DFT results

At the PBEsol level, CsNaZn2P2 in P4mm, tetragonal shows an elastic stiffness coefficient c13 of 11.89 GPa, an elastic stiffness coefficient c33 of 29.61 GPa, an elastic stiffness coefficient c44 of 4.61 GPa and a Poisson's ratio from the Hill-averaged bulk and shear moduli of 0.296.
At the r2SCAN level, GaAl4P2As3 in I-4m2, tetragonal shows an elastic stiffness coefficient c13 of 59.07 GPa, an elastic stiffness coefficient c33 of 126.7 GPa, an elastic stiffness coefficient c44 of 62.54 GPa, a Poisson's ratio from the Hill-averaged bulk and shear moduli of 0.250, a theoretical Vickers hardness (Hv, empirical model) of 7.388 GPa and a longitudinal acoustic velocity (polycrystalline average) of 6.448 km s⁻¹.
At the r2SCAN+rVV10 level, Pb2GeBr6 in R-3m, rhombohedral shows an elastic stiffness coefficient c13 of 10.85 GPa, an elastic stiffness coefficient c33 of 20.35 GPa, an elastic stiffness coefficient c44 of 7.01 GPa and a Poisson's ratio from the Hill-averaged bulk and shear moduli of 0.294.
At the PBEsol level, TiCo7 in P-6m2, hexagonal (remark: doubtful) shows an elastic stiffness coefficient c13 of 134.9 GPa, an elastic stiffness coefficient c33 of 416.8 GPa, an elastic stiffness coefficient c44 of 93.27 GPa, a largest local magnetic moment (spin contribution) of 1.452 μ_B, a Poisson's ratio from the Hill-averaged bulk and shear moduli of 0.317 and a longitudinal acoustic velocity (polycrystalline average) of 6.340 km s⁻¹.
According to PBEsol, Ni2CuSn in P4/mmm, tetragonal (using the Pd2CuSn cell parameters) has an elastic stiffness coefficient c13 of 48.81 GPa, an elastic stiffness coefficient c33 of 108.7 GPa, an elastic stiffness coefficient c44 of 38.34 GPa, a largest local magnetic moment (spin contribution) of 0.000 μ_B, a Poisson's ratio from the Hill-averaged bulk and shear moduli of 0.280 and a longitudinal acoustic velocity (polycrystalline average) of 3.735 km s⁻¹.
At the vdW-DF-cx level, K2InH5 in P4/mmm, tetragonal shows an elastic stiffness coefficient c13 of 8.32 GPa, an elastic stiffness coefficient c33 of 58.35 GPa, an elastic stiffness coefficient c44 of 9.39 GPa, a Poisson's ratio from the Hill-averaged bulk and shear moduli of 0.248, a longitudinal acoustic velocity (polycrystalline average) of 3.609 km s⁻¹ and a transverse sound velocity vt of the polycrystalline aggregate of 2.088 km s⁻¹.
In experiments on unstrained InSb (F-43m), the Poisson's ratio is 0.298 (isotropic average of measured elastic constants), the longitudinal speed of sound is 3.59 km/s (293 K) and the transverse speed of sound is 1.91 km/s (293 K). According to PBEsol, InSb in R3m, rhombohedral (using the BiSb cell parameters) has an elastic stiffness coefficient c13 of 17.53 GPa, an elastic stiffness coefficient c33 of 32.69 GPa, an elastic stiffness coefficient c44 of 14.14 GPa, a Poisson's ratio from the Hill-averaged bulk and shear moduli of 0.290, a longitudinal acoustic velocity (polycrystalline average) of 2.493 km s⁻¹ and a transverse sound velocity vt of the polycrystalline aggregate of 1.355 km s⁻¹.
According to r2SCAN, Ta4RuFe3 in P4/mmm, tetragonal has an elastic stiffness coefficient c13 of 171.8 GPa, an elastic stiffness coefficient c33 of 335.0 GPa, an elastic stiffness coefficient c44 of 81.51 GPa, a largest local magnetic moment (spin contribution) of 1.853 μ_B, a Poisson's ratio from the Hill-averaged bulk and shear moduli of 0.341 and a longitudinal acoustic velocity (polycrystalline average) of 4.890 km s⁻¹.
According to vdW-DF3-opt1, YIrP in P-6m2, hexagonal has an elastic stiffness coefficient c13 of 99.75 GPa, an elastic stiffness coefficient c33 of 141.5 GPa, an elastic stiffness coefficient c44 of 55.80 GPa, a Poisson's ratio from the Hill-averaged bulk and shear moduli of 0.344, a longitudinal acoustic velocity (polycrystalline average) of 4.755 km s⁻¹ and a transverse sound velocity vt of the polycrystalline aggregate of 2.318 km s⁻¹.
According to PBEsol, HgZn4SSe4 in I-4m2 has an elastic stiffness coefficient c13 of 54.28 GPa, an elastic stiffness coefficient c33 of 86.39 GPa, an elastic stiffness coefficient c44 of 34.17 GPa, a Poisson's ratio from the Hill-averaged bulk and shear moduli of 0.327, a longitudinal acoustic velocity (polycrystalline average) of 4.092 km s⁻¹ and a transverse sound velocity vt of the polycrystalline aggregate of 2.077 km s⁻¹.
According to r2SCAN, ordered W0.5Mo0.5Ni in P4/mmm, tetragonal (using the WMoRu2 cell parameters) has an elastic stiffness coefficient c13 of 107.0 GPa, an elastic stiffness coefficient c33 of 210.1 GPa, an elastic stiffness coefficient c44 of 102.2 GPa, a Poisson's ratio from the Hill-averaged bulk and shear moduli of 0.296, a longitudinal acoustic velocity (polycrystalline average) of 4.637 km s⁻¹ and a transverse sound velocity vt of the polycrystalline aggregate of 2.497 km s⁻¹.
At the PBEsol level, V2CrRh9 in P4/mmm shows an elastic stiffness coefficient c13 of 194.3 GPa, an elastic stiffness coefficient c33 of 455.3 GPa, an elastic stiffness coefficient c44 of 218.1 GPa, a largest local magnetic moment (spin contribution) of 1.668 μ_B, a Poisson's ratio from the Hill-averaged bulk and shear moduli of 0.239 and a longitudinal acoustic velocity (polycrystalline average) of 6.760 km s⁻¹.
According to r2SCAN, MgSc2Ir in P4/mmm, tetragonal has an elastic stiffness coefficient c13 of 60.12 GPa, an elastic stiffness coefficient c33 of 73.70 GPa, an elastic stiffness coefficient c44 of 57.02 GPa, a Poisson's ratio from the Hill-averaged bulk and shear moduli of 0.281, a longitudinal acoustic velocity (polycrystalline average) of 4.423 km s⁻¹ and a transverse sound velocity vt of the polycrystalline aggregate of 2.442 km s⁻¹.
According to LDA, RbLiCdSe2 in I-4m2, tetragonal has an elastic stiffness coefficient c13 of 15.02 GPa, an elastic stiffness coefficient c33 of 48.02 GPa, an elastic stiffness coefficient c44 of 9.44 GPa, a Poisson's ratio from the Hill-averaged bulk and shear moduli of 0.280, a longitudinal acoustic velocity (polycrystalline average) of 3.122 km s⁻¹ and a transverse sound velocity vt of the polycrystalline aggregate of 1.727 km s⁻¹.
According to PBEsol+D3(BJ), Ca2ZnO3 in P-3m1, trigonal has an elastic stiffness coefficient c13 of 90.87 GPa, an elastic stiffness coefficient c33 of 247.8 GPa, an elastic stiffness coefficient c44 of 79.20 GPa, a Poisson's ratio from the Hill-averaged bulk and shear moduli of 0.292, a longitudinal acoustic velocity (polycrystalline average) of 7.310 km s⁻¹ and a transverse sound velocity vt of the polycrystalline aggregate of 3.961 km s⁻¹.
According to r2SCAN, CsRbLi2Te2 in P4mm, tetragonal has an elastic stiffness coefficient c13 of 11.58 GPa, an elastic stiffness coefficient c33 of 25.31 GPa, an elastic stiffness coefficient c44 of 6.23 GPa, a Poisson's ratio from the Hill-averaged bulk and shear moduli of 0.271, a longitudinal acoustic velocity (polycrystalline average) of 2.769 km s⁻¹ and a transverse sound velocity vt of the polycrystalline aggregate of 1.551 km s⁻¹.
According to r2SCAN, ordered Ga0.2Al0.8P in I-4m2, tetragonal has an elastic stiffness coefficient c13 of 66.27 GPa, an elastic stiffness coefficient c33 of 138.0 GPa, an elastic stiffness coefficient c44 of 68.33 GPa, a Poisson's ratio from the Hill-averaged bulk and shear moduli of 0.254, a theoretical Vickers hardness (Hv, empirical model) of 8.023 GPa and a longitudinal acoustic velocity (polycrystalline average) of 7.726 km s⁻¹.
At the rev-vdW-DF2 level, SnSSe in P6_3mc, hexagonal shows an elastic stiffness coefficient c13 of 14.63 GPa, an elastic stiffness coefficient c33 of 28.83 GPa, an elastic stiffness coefficient c44 of 11.84 GPa and a Poisson's ratio from the Hill-averaged bulk and shear moduli of 0.238.
At the PBEsol level, AuAlSiSe4 in I-4, tetragonal shows an elastic stiffness coefficient c13 of 33.97 GPa, an elastic stiffness coefficient c33 of 64.65 GPa, an elastic stiffness coefficient c44 of 29.41 GPa, a Poisson's ratio from the Hill-averaged bulk and shear moduli of 0.272, a longitudinal acoustic velocity (polycrystalline average) of 3.560 km s⁻¹ and a transverse sound velocity vt of the polycrystalline aggregate of 1.992 km s⁻¹.
According to r2SCAN, Sr3Fe2O4Br2 in I4/mmm, tetragonal (using the Sr3Fe2O4Cl2 cell parameters) has an elastic stiffness coefficient c13 of 52.57 GPa, an elastic stiffness coefficient c33 of 109.2 GPa, an elastic stiffness coefficient c44 of 50.90 GPa, a largest local magnetic moment (spin contribution) of 3.452 μ_B, a Poisson's ratio from the Hill-averaged bulk and shear moduli of 0.267 and a longitudinal acoustic velocity (polycrystalline average) of 5.369 km s⁻¹.
According to SG4, Mg2TiAl in P4/mmm has an elastic stiffness coefficient c13 of 41.99 GPa, an elastic stiffness coefficient c33 of 132.8 GPa, an elastic stiffness coefficient c44 of 67.15 GPa and a Poisson's ratio from the Hill-averaged bulk and shear moduli of 0.234.
At the r2SCAN level, PbSbAsO6 in P312, trigonal (using the BaSbAsO6 cell parameters) shows an elastic stiffness coefficient c13 of 30.23 GPa, an elastic stiffness coefficient c33 of 103.7 GPa, an elastic stiffness coefficient c44 of 23.02 GPa, a Poisson's ratio from the Hill-averaged bulk and shear moduli of 0.293, a longitudinal acoustic velocity (polycrystalline average) of 4.736 km s⁻¹ and a transverse sound velocity vt of the polycrystalline aggregate of 2.562 km s⁻¹.
According to rev-vdW-DF2, InGeS3 in P-31m, trigonal has an elastic stiffness coefficient c13 of 9.74 GPa, an elastic stiffness coefficient c33 of 32.16 GPa, an elastic stiffness coefficient c44 of 7.05 GPa and a Poisson's ratio from the Hill-averaged bulk and shear moduli of 0.269.
At the r2SCAN level, YGa2AlN4 in I-4, tetragonal shows an elastic stiffness coefficient c13 of 147.3 GPa, an elastic stiffness coefficient c33 of 197.6 GPa, an elastic stiffness coefficient c44 of 94.28 GPa, a Poisson's ratio from the Hill-averaged bulk and shear moduli of 0.332, a longitudinal acoustic velocity (polycrystalline average) of 7.054 km s⁻¹ and a transverse sound velocity vt of the polycrystalline aggregate of 3.535 km s⁻¹.